A sheet of MoO3-II [P21/m] (2 layers) was studied in r²SCAN+rVV10, where its calculated smallest direct gap equals 3.132 eV. As measured, MoO3 (orthorhombic alpha-MoO3, Pnma) has a smallest direct gap of 3.2 eV (nanostructure, diffuse reflectance spectroscopy).